compound  symmetry  system  observed  theory  remark  result
Ni4BiAs3P4  P1  -  -  PET-OMat-S (machine-learned potential)  -  Voigt–Reuss–Hill shear modulus 52.31 GPa; E_Hill 136.1 GPa; max. Γ phonon freq. (computed cell) 375.7 cm⁻¹; energy of mixing ΔE_mix (reference states: NiAsP and NiBiP, both in space group Pca21) 34.77 meV per atom
La2TiMoN4  P-6m2  -  -  PBEsol  -  D(E) averaged from about 0.4 eV below to about 0.4 eV above E_F 0.256 states/eV per atom
fcc copper  -  -  volume = 11.83 Å³/atom (diffraction)  PBEsol  -  mean atomic volume 11.3 Å^3/atom
Sc2BiSbSe4Te2  Cm  sheet, number of layers: 1  -  PBE+D3(BJ)  -  formation energy per atom -0.85 eV per atom
CsCl-type GdCd  -  (1 1 0) surface plane, 5.3-Å-thick slab  -  PBEsol  doubtful  D(E) averaged from about 0.2 eV below to about 0.2 eV above E_F 1.994 states/eV per atom; spin polarization ratio near the Fermi energy -26.04 %
YNi  -  (001) film, thickness ≈ 11 Å, Al substituted for the outermost Ni  -  PBEsol  -  theoretical energy band gap 0.00 eV
W2MoC3  Cm  -  -  r2SCAN  -  formation energy per atom -0.21 eV per atom
Cd5SSe4  Imm2  (100) surface, 6.5 Å film  -  r2SCAN  -  theoretical energy band gap 1.93 eV
HfMoCN  P3m1  point defect Va(Mo)^{×}, 36-atom cell, chemical potentials of the pure elements  -  MACE-MPA-0 (machine-learned potential)  doubtful: it relaxed to a cell whose proportions differ from the given one's by over 8%  energy of formation 2.37 eV
BC15  -  sheet, near pair  -  HSE06+D3(BJ)  -  theoretical widest band gap in the vicinity of the Fermi level 1.409 eV; theoretical HOMO-LUMO energy gap ΔE_HL 1.409 eV
B20 MnSi  P213  -  ordered moment = 0.4 μB (B20, for Mn, approximate, helical ordered state)  r2SCAN  -  D(E) averaged from about 0.4 eV below to about 0.4 eV above E_F 0.382 states/eV per atom; spin polarization ratio near the Fermi energy -29.74 %; max. atomic spin moment m_s 2.276 μ_B
IrNiSi2  Pmn21  -  -  PET-OMat-S (machine-learned potential)  -  mean atomic volume 13.5 Å^3/atom
Ge6Si  C2/m  point defect Sb(Ge) (site 3 of 6), substitution level 1/36  -  PBEsol  doubtful: it includes the strain energy of another functional's geometry  substitutional energy 0.80 eV
FeCoNi2  P4mm  -  -  MEAM (force field)  -  elastic stiffness coefficient c44 89.07 GPa; Poisson's ratio (Voigt–Reuss–Hill average) 0.329; longitudinal acoustic velocity (polycrystalline average) 5.820 km/s; S-wave velocity of the polycrystalline material 2.940 km/s; Debye temperature (elastic) 438.2 K
MnFe2Ni3  P2/m  (0 0 1) surface plane, 6.1-Å-thick slab  -  LDA  doubtful: it includes the strain energy of another functional's geometry  γ_surf 2.77 J/m^2
ordered Ta0.5Nb0.5N  P-6m2  -  -  r2SCAN  -  D(E) averaged from about 0.4 eV below to about 0.4 eV above E_F 0.070 states/eV per atom
Hf2MoSiC4  P3m1  point defect N(C) (next to 1 Hf and 3 Mo), substitution level 1/16  -  PBE  doubtful: it includes the strain energy of another functional's geometry  substitutional energy -1.77 eV
AuCuSn2  P-3m1  (10-10) surface plane, 14.7-Å-thick slab  -  PET-OMAD-S (machine-learned potential)  -  γ_surf 0.75 J/m^2
fcc Ir  Fm-3m  neutral Ir vacancy, 27-atom cell, from the pure elements  Ir (Fm-3m): vacancy formation energy = 1.97 eV  SevenNet-l3i5 (machine-learned potential)  -  energy of formation 1.07 eV
ordered Sn0.5Si0.5O2  Cmmm  -  -  PBEsol  -  mean atomic volume 10.0 Å^3/atom
Ga2NAs  R3m  (11-20) surface plane, 5.5-Å-thick slab  -  PBE+D3  -  IP 4.92 eV
ZrSeTe  P-3m1  sheet, 2L  -  PBE+D3(BJ)  -  work function φ 5.02 eV
ScGa2AlN4  P3m1  point defect Mg(Sc), substitution level 1/4  -  PBEsol  doubtful: the moment doesn't fit the electron count, so bands are partly filled on this k-mesh  net spin magnetization integrated over the cell 0.747 μ_B; max. atomic spin moment m_s 0.099 μ_B
Nb2AsP  Pc  (010) surface, 14.3 Å film  -  r2SCAN+D3(BJ)-ATM  -  IP 4.09 eV